DFT results

Formula & Space group & System & Method & Remark & ω$_{max}$(Γ) [1/cm] & lab value \\
\hline
TiNiSi$_4$ & R$\bar{3}$m & - & PET-OMat-S (machine-learned potential) & without LO-TO splitting & 391 & - \\
VFe$_5$Co$_4$ & P4/mmm & - & PET-OMat-S (machine-learned potential) & without LO-TO splitting & 285 & - \\
TiHfCN & P4/mmm & +1.5% biaxial strain in the (001) plane & GGA-PBE & without LO-TO splitting & 638 & - \\
R-phase bismuth iron oxide & - & at 2.5 GPa & SevenNet-l3i5 (machine-learned potential) & without LO-TO splitting & 459 & BiFeO3 (R3c) at ambient pressure: highest zone-centre phonon 598.84 cm⁻¹ (E mode, highest Raman-active mode) \\
MgAl2 & Fd-3m & - & MACE-MPA-0 (machine-learned potential) & without LO-TO splitting & 302 & - \\
MoTe2 & - & sheet & GGA-PBEsol & without LO-TO splitting & 294 & - \\
delta-AuSn & - & uniaxial strain ε = -1% along [11$\bar{2}$0] & r²SCAN & without LO-TO splitting & 155 & - \\
lithium metaniobate & P4mm & - & MACE-MPA-0 (machine-learned potential) & without LO-TO splitting & 737 & LiNbO3 (R-3): highest zone-centre phonon 738 cm⁻¹ (powder, Raman scattering) \\
ordered GaP$_{0.5}$As$_{0.5}$ & P3m1 & - & CHGNet 0.3.0 (machine-learned potential) & without LO-TO splitting & 259 & - \\
germanium & P4$_3$2$_1$2 & - & CHGNet 0.3.0 (machine-learned potential) & doubtful: it relaxed to a cell whose proportions differ from the given one's by over 8%; without LO-TO splitting & 170 & Ge (diamond, Fd-3m): highest zone-centre phonon 300.7 cm⁻¹ (single crystal, 298 K, Raman scattering) \\
ordered CsBaCl$_{2.5}$Br$_{0.5}$ & Cmmm & - & PET-OMAD-S (machine-learned potential) & without LO-TO splitting & 225 & - \\
ZrTaB$_2$ & P4/mmm & - & MACE-MPA-0 (machine-learned potential) & without LO-TO splitting & 580 & - \\
VAl$_2$ & P6/mmm & - & GGA-PBE & without LO-TO splitting & 397 & - \\
Cd2SeTe & P3m1 & +1.5% biaxial strain in the (0001) plane & GGA-PBE & without LO-TO splitting & 162 & - \\
wurtzite SiGe & P63mc & -2.4% biaxial strain in the (11-20) plane & GFN1-xTB (tight binding) & without LO-TO splitting & 355 & Si0.5Ge0.5 (diamond-type random alloy, Fd-3m): highest zone-centre phonon 490 cm⁻¹ (film, 300 K, Raman scattering) \\
ordered Cd$_{0.5}$Zn$_{0.5}$Sb$_2$ & F222 & - & PET-OMat-S (machine-learned potential) & without LO-TO splitting & 160 & - \\
pyrite-type platinum diphosphide & Pa$\bar{3}$ & -1.5% (001) biaxial strain & GGA-PBEsol & without LO-TO splitting & 511 & - \\
LaScAl2O6 & Imm2 & - & GGA-PBEsol & without LO-TO splitting & 748 & - \\
B20 cobalt monosilicide & P2$_1$3 & - & GGA-PBEsol & without LO-TO splitting & 441 & highest zone-centre phonon 423.4 cm⁻¹ (B20 cubic, single crystal, 40 K, inelastic neutron scattering) \\
B2 cobalt monoaluminide & - & -1% (001) biaxial strain & GGA-PBE & without LO-TO splitting & 335 & - \\
caesium lead chloride & R3m & -0.5% (0001) biaxial strain & GGA-PBEsol & without LO-TO splitting & 141 & - \\
ZrCu2Au & Fm-3m & - & GGA-PBEsol & without LO-TO splitting & 220 & - \\
B2 TiRu & Pm-3m & -0.8% biaxial strain in the (110) plane & GGA-PBEsol & without LO-TO splitting & 238 & - \\
HfSnS$_4$ & - & two-dimensional crystal & GGA-PBEsol & without LO-TO splitting & 338 & - \\
BaAu$_5$ & P6/mmm & - & MACE-MPA-0 (machine-learned potential) & without LO-TO splitting & 143 & - \\
Ga$_2$AlC$_2$ & I4/mmm & - & GGA-PBEsol & without LO-TO splitting & 687 & - \\
Zr$_2$VRu$_3$Si$_3$ & Amm2 & - & PET-OMat-S (machine-learned potential) & without LO-TO splitting & 417 & - \\
Ge2STe & P4/mmm & - & GGA-PBE & without LO-TO splitting & 106 & - \\
ZrNiSi$_4$ & P2/c & - & MACE-MPA-0 (machine-learned potential) & without LO-TO splitting & 378 & - \\
PbSiP$_2$ & R3m & at 2 GPa & PET-OMAD-S+D3(BJ) (machine-learned potential) & without LO-TO splitting & 530 & - \\
half-Heusler YNiBi & F-43m & +3% biaxial strain in the (001) plane, other dimensions held & GGA-PBEsol & without LO-TO splitting & 172 & - \\
Ba$_2$OCl$_2$ & Cmmm & - & GGA-PBE & without LO-TO splitting & 371 & - \\